Ga$_3$Al$_2$P$_2$Sb$_3$ (I-4m2, tetragonal) by B1WC => calculated band gap 1.00 eV
CsKZn2Sb2 (P-3m1) by HSE06 => calculated band gap 1.17 eV
Cd$_2$SSe (R-3m, rhombohedral), strained +4.5% in shear between [1-100] and [11-20] by HSE06 => calculated band gap 0.46 eV
yttrium ruthenium aluminum boride (Y$_2$Ru$_6$Al$_3$B) (P-6m2, hexagonal) by mTASK => calculated band gap 0.00 eV
GdScCu4 (Pnnm) by HSE12s => calculated band gap 0.00 eV
tin tungsten molybdenum selenide (Sn$_2$WMoSe$_8$) (P3m1, trigonal), strained +4.5% in shear between [0001] and [1-100] by HSE06 => calculated band gap 0.00 eV
intermetallic Mg$_3$Cu$_4$In (I4/mmm, tetragonal) by HSE06 => calculated band gap 0.00 eV
intermetallic Mo$_3$Rh$_2$Ni (P-6m2, hexagonal) by vdW-DF-C09 => calculated band gap 0.00 eV
zirconium sulfide (Zr$_5$S$_4$) (I4/m, tetragonal) by HSE06 => calculated band gap 0.00 eV
delafossite CuGaO2 (R-3m), +1.5% uniaxial strain along [11-20], other dimensions held by TASK => calculated band gap 1.73 eV [lab value: unstrained CuGaO2 (R-3m): band gap 2.55 eV (powder, optical absorption)]
Ba4Sr3MgSi4 (Pm) by r2SCAN0 => calculated band gap 1.26 eV
Cs$_2$NaNF$_6$ (Fm-3m, cubic), under 3 GPa pressure by DD-PBE0 => calculated band gap 5.89 eV
Sr$_3$Fe$_2$O$_4$Br$_2$ (I4/mmm, tetragonal) by HSEsol (remark: doubtful: the run may have ended in a false, metastable or unconverged electronic or spin state) => calculated band gap 0.00 eV
tantalum tungsten boride (Ta$_2$WB$_6$) (R-3m, rhombohedral), +1% uniaxial strain parallel to [11-20] by LAK => calculated band gap 0.00 eV
Ga$_7$AlSe$_5$S$_3$ (P3m1, trigonal), under 2 GPa pressure by HSE06+D3 => calculated band gap 1.79 eV
Cu2InGaS4 (I-42m), at 3 GPa by PBEsol => calculated band gap 0.39 eV